1. rhombohedral Zr<sub>3</sub>Fe<sub>8</sub>Ga (R3m, rhombohedral): r²SCAN atomic volume 14 Å3/atom
2. monoclinic ZnMnGa<sub>4</sub>S<sub>8</sub> (C2, monoclinic): r²SCAN atomic volume 21 Å3/atom
3. Ca2CeHfN4 (P2/m): r²SCAN atomic volume 14 Å3/atom
4. hexagonal CdO (P6<sub>3</sub>/mmc, hexagonal): r²SCAN atomic volume 15 Å3/atom; vs experimental value: CdO (Fm-3m): volume 12.94 Å³/atom (diffraction)
5. hexagonal HfPo (P6<sub>3</sub>/mmc, hexagonal): r²SCAN atomic volume 25 Å3/atom; vs experimental value: volume 23.95 Å³/atom (diffraction)
6. cubic NiRuAs (F-43m, cubic): r²SCAN atomic volume 14 Å3/atom
7. PdAuGa2 (P21/m): r²SCAN atomic volume 16 Å3/atom
8. hexagonal UPtIn (P-62m, hexagonal): r²SCAN atomic volume 22 Å3/atom
9. monoclinic Sc<sub>3</sub>Mg<sub>6</sub>Ag (P2<sub>1</sub>/m, monoclinic): r²SCAN atomic volume 22 Å3/atom
10. Ta4Rh5Ga (Pmmm): r²SCAN atomic volume 15 Å3/atom
11. Rb2SnI3Br (Immm): r2SCAN+rVV10 atomic volume 46 Å3/atom
12. monoclinic Ta<sub>2</sub>PdSe<sub>2</sub>S<sub>4</sub> (C2/m, monoclinic): r2SCAN+rVV10 atomic volume 21 Å3/atom
13. CsBaTmCl6 (P-31c): r2SCAN+rVV10 atomic volume 37 Å3/atom
14. Sr3SiH2 (Cmcm): r2SCAN+rVV10 atomic volume 25 Å3/atom
15. AgCl3Fr (#221): r2SCAN+rVV10 atomic volume 27 Å3/atom
16. tetragonal CuGa<sub>2</sub>Te<sub>4</sub> (P-42m, tetragonal): r2SCAN+rVV10 atomic volume 29 Å3/atom
17. Ti6FeGe2 (P-62m): r²SCAN atomic volume 16 Å3/atom
18. rhombohedral SrYbPBr (R3m, rhombohedral): r2SCAN+rVV10 atomic volume 28 Å3/atom
19. cubic AuRh<sub>5</sub>Se<sub>8</sub> (F-43m, cubic): r²SCAN atomic volume 20 Å3/atom
20. monoclinic Rb<sub>2</sub>Mn(HPO<sub>4</sub>)(H<sub>2</sub>PO<sub>4</sub>)F<sub>2</sub> (P2<sub>1</sub>, monoclinic): r2SCAN+U atomic volume 13 Å3/atom
21. tetragonal La<sub>2</sub>IrPdC (P4/mmm, tetragonal): r²SCAN atomic volume 22 Å3/atom
22. rhombohedral Ba<sub>2</sub>Pd<sub>6</sub>AlP (R-3m, rhombohedral): r²SCAN atomic volume 21 Å3/atom
23. monoclinic Sr<sub>4</sub>MgRh (C2/c, monoclinic): r²SCAN atomic volume 38 Å3/atom
24. tetragonal DyNiSb<sub>2</sub> (P4/nmm, tetragonal): r²SCAN atomic volume 22 Å3/atom
25. tetragonal FePt<sub>6</sub>Sn (P4/mmm, tetragonal): r²SCAN atomic volume 15 Å3/atom
26. tetragonal MoCu<sub>4</sub> (I4/mmm, tetragonal): r²SCAN atomic volume 12 Å3/atom
27. monoclinic Ni<sub>2</sub>Pt<sub>6</sub>Au (C2/m, monoclinic): r²SCAN atomic volume 15 Å3/atom
28. tetragonal Zr<sub>2</sub>AuAl (I4/mmm, tetragonal): r²SCAN atomic volume 19 Å3/atom
29. YPdZnSi2 (I-4m2): r²SCAN atomic volume 17 Å3/atom
30. hexagonal Zr<sub>2</sub>CTe (P6<sub>3</sub>/mmc, hexagonal): r²SCAN atomic volume 18 Å3/atom
31. YMn6Co6 (Immm): r²SCAN atomic volume 14 Å3/atom
32. trigonal TlCeMgCl<sub>6</sub> (P-31c, trigonal): r2SCAN+U atomic volume 32 Å3/atom